First-principles data

AlW3Te6 in Imm2 was studied in r²SCAN+rVV10, where its formation enthalpy equals 0.0 eV atom⁻¹.

AcMg3Sb3 in R-3, #148 was studied in r²SCAN+rVV10, where its B_0 equals 42 GPa.

Sm4LuAg8In3 in Pm-3m, #221 was studied in DFT-r2SCAN, where its formation enthalpy equals -0.4 eV atom⁻¹.

Hf21TlGeC14Sb13 in R3, #146 was studied in DFT-r2SCAN, where its formation enthalpy equals -0.8 eV atom⁻¹.

The (001) surface of Tc2Si in I4/mmm was studied in DFT-r2SCAN, where its surface energy per unit area equals 2.5 J/m².

the (0 2 1) Zr3Ti2Si3 surface in Pnma, #62 was studied in DFT-r2SCAN, where its E_vac − E_F equals 3.9 eV.

NaNbN2 in R32, #155 was studied in DFT-r2SCAN, where its crystallographic density D_x equals 3.21 g/cm³, its formation energy with respect to competing phases equals 77 meV atom⁻¹ and its E_coh per atom equals 5.19 eV atom⁻¹.

Within DFT-r2SCAN, Fe3GaSe2 in P63/mmc is found to have a shear modulus of 13 GPa and a Young's modulus of 35 GPa.

The (001) surface of MgHg2CdSe4 in I-42m was studied in r²SCAN+rVV10, where its surface energy per unit area equals 0.3 J/m².

Ca2CdO3 in C2/m, #12 was studied in DFT-r2SCAN, where its B_0 equals 126 GPa.

Nd2Ni12As7 in P-6, #174 was studied in DFT-r2SCAN, where its B_0 equals 153 GPa.

Measurements on NbTe2 (hexagonal) find a density of 7.6 g/cm³ (298 K). NbTe2 in P63/mmc, #194 was studied in r²SCAN+rVV10, where its crystallographic density D_x equals 6.93 g/cm³, its formation energy with respect to competing phases equals -49 meV atom⁻¹, its E_coh per atom equals 4.47 eV atom⁻¹ and its DOS at E_F equals 0.32 per eV per atom.

TaAlGe in Cmcm was studied in DFT-r2SCAN, where its formation enthalpy equals -0.2 eV atom⁻¹.

Within r²SCAN+rVV10, As2S5 in Fdd2, #43 is found to have an energy of the self-trapped hole level above the valence band maximum of 0.60 eV and an E_ST(h⁺) of 0.15 eV.

Within DFT-r2SCAN, a neutral O vacancy defect (Vac_O) in double perovskite LiLa2SbO6 is found to have a ΔM_tot per vacancy of 0.00 μB.

RbGaO2 in Pbca was studied in DFT-r2SCAN, where its average volume per atom equals 16 Å³ per atom.

In experiments on SiC (4H, P63mc), the band gap is 3.28 eV (300 K). 9R-SiC in R3m, #160 (start: r²SCAN) was studied in GW (G0W0 from r²SCAN), where its computed bandgap equals 3.6 eV.

Ba3Ge2Si2Se in I4cm, #108 was studied in DFT-r2SCAN, where its shear modulus equals 22 GPa and its Young's modulus equals 56 GPa.

Within r²SCANh, CaY2HfSe6 in C2/m, #12 is found to have a net magnetic moment μ of 0.0 μ_B/atom.

Within r²SCAN+rVV10, CsYTe2 in R-3m is found to have a net magnetic moment μ of 0.0 μ_B/atom.

Be2ZrN2 in P63/mmc, #194 was studied in DFT-r2SCAN, where its formation enthalpy equals -1.3 eV atom⁻¹.

In experiments on BeSiN2 (Pna21), the volume is 8.36 Å³/atom (diffraction). BeSiN2 in Pmc21, #26 was studied in DFT-r2SCAN, where its average volume per atom equals 8 Å³ per atom.

Within DFT-HSE06, RbB5C in P4/m, #83 is found to have a computed bandgap of 1.8 eV.

LaLuB2O6 in P21/c, #14 was studied in DFT-r2SCAN, where its crystallographic density D_x equals 6.23 g/cm³, its formation energy with respect to competing phases equals 43 meV atom⁻¹ and its E_coh per atom equals 7.06 eV atom⁻¹.